DFT results

crystal & space group & system & method & remark & result & lab value \\
\hline
cubic Sr$_{2}$HfPbO$_{6}$ & Fm$\bar{3}$m & - & GGA-PBE & - & density ρ 7.318 g/cc; average distance from each atom to its closest neighbor 2.256 Å; a-axis lattice constant 8.417 Å; average Pb-site bond length (6 nearest neighbors) 2.142 Å & - \\
WMoSe3Te & - & sheet, +1.5% uniaxial strain in its plane, at right angles to a shortest lattice vector & GGA-PBE & doubtful & EA 4.07 eV & - \\
orthorhombic HfZrSi$_{2}$O$_{8}$ & Amm2 & external pressure of 1.5 GPa & GGA-PBEsol & - & mean atomic volume 10.7 Å³ per atom & - \\
orthorhombic Ga$_{4}$SnSiO$_{10}$ & Amm2 & - & SevenNet-0+D3(BJ) (machine-learned potential) & - & formation energy per atom -1.99 eV atom⁻¹ & - \\
rhombohedral perovskite GaLaO$_{3}$ & - & +1.2% (0001) biaxial strain & r²SCAN & - & mean atomic volume 12.0 Å³ per atom & unstrained GaLaO3 (R-3c): volume = 11.91 Å³/atom (diffraction) \\
orthorhombic Pb$_{2}$HfTiO$_{6}$ & Imm2 & - & GW (G0W0@PBE) & - & calculated VBM–CBM gap 3.82 eV & - \\
orthorhombic GaAl$_{2}$N$_{3}$ & Immm & -1% (001) biaxial strain & HSE06@PBE & - & calculated smallest valence-to-conduction band gap at the same k-point 3.922 eV & GaAl2N3 (alloy, P63mc): band gap = 4.87 eV (film, optical transmittance and reflectance) \\
tetragonal Ca$_{2}$CdZnO$_{4}$ & P4/mmm & - & SevenNet-l3i5 (machine-learned potential) & - & lowest q = 0 optical phonon frequency ν$_{opt}$ (minus sign if imaginary) -180.0 cm⁻¹ & - \\